DFT results

We ran PBE on PtNiCu2Al4 (space group Pmm2) and found that its volume is 13.4 Å³ per atom. We ran LDA on ScAl2Ga3As6 (space group P31m) and found that its volume is 23.1 Å³ per atom. When IrSbS (space group Pmn21) is calculated with LDA, the volume is 18.8 Å³ per atom. Experiment gives IrSbS (Pca21) a volume of 18.23 Å³/atom (diffraction). When Sr2CaPbO (space group P4/mmm) is calculated with MACE-MPA-0 (machine-learned potential), the volume is 26.5 Å³ per atom. We ran GFN1-xTB (tight binding) on B2NAs (space group Cm) and found that its volume is 9.5 Å³ per atom. When Ti2TaNbO8 (space group Pm) is calculated with PBEsol, the volume is 11.1 Å³ per atom. We ran PBE on β-BaZn2As2 and found that its volume is 23.5 Å³ per atom. As measured, BaZn2As2 (Pnma) has a volume of 23.19 Å³/atom (diffraction). We ran PBE on TaW (space group Cmmm) and found that its volume is 17.0 Å³ per atom.